DFT results

Task: estimate the r2SCAN meta-GGA result for C38-type manganese aluminum germanide (under 15 GPa).
Answer: volume 13.4 Å³ per atom
In the lab, MnAlGe (P4/nmm) at ambient pressure shows a volume of 15.15 Å³/atom (diffraction).